Calculated properties

* Ba3PdHf2O9 (P-3m1): r²SCANh net magnetic moment μ 0.00 μB/atom
* La9Ni5O19 (Fmm2): HSE06 hybrid DFT (remark: the magnetic order is undecided) net magnetic moment μ 0.03 μB/atom
* PtSeS (P3m1): r²SCAN+rVV10 net magnetic moment μ 0.00 μB/atom
* Ni2Pd3Pt (P4/mmm): r2SCAN meta-GGA net magnetic moment μ 0.53 μB/atom
* Hf5NbC6 (C2/m): r2SCAN meta-GGA net magnetic moment μ 0.00 μB/atom
* TlBi4In6GaS18 (Pm): HSE06+D3 net magnetic moment μ 0.00 μB/atom
* PtV2O6 (P-1): r2SCAN meta-GGA net magnetic moment μ 0.00 μB/atom
* Y3Ge5Br (Pmmn): r²SCAN+rVV10 net magnetic moment μ 0.00 μB/atom
* Hf2ZrTa4N8 (P2/m): DFT (PBEsol) net magnetic moment μ 0.00 μB/atom
* Hf3Si2N2 (P63/mmc): r2SCAN meta-GGA net magnetic moment μ 0.00 μB/atom
* CuPaO4 (I4/mcm): r2SCAN meta-GGA net magnetic moment μ 0.00 μB/atom
* Sr8La4Cu3O6N6 (Immm): r2SCAN meta-GGA net magnetic moment μ 0.00 μB/atom
* PtSc24Te12S23 (Pmm2): HSEsol net magnetic moment μ 0.00 μB/atom
* Y2NiSi3 (Pmmn): r2SCAN meta-GGA net magnetic moment μ 0.00 μB/atom
* LiAl2VN4 (I-42m): r2SCAN meta-GGA net magnetic moment μ 0.00 μB/atom
* Rh2MnPb (Fm-3m): r2SCAN meta-GGA net magnetic moment μ 1.26 μB/atom; vs measured: saturation moment per atom = 1.03 μB (saturation magnetisation)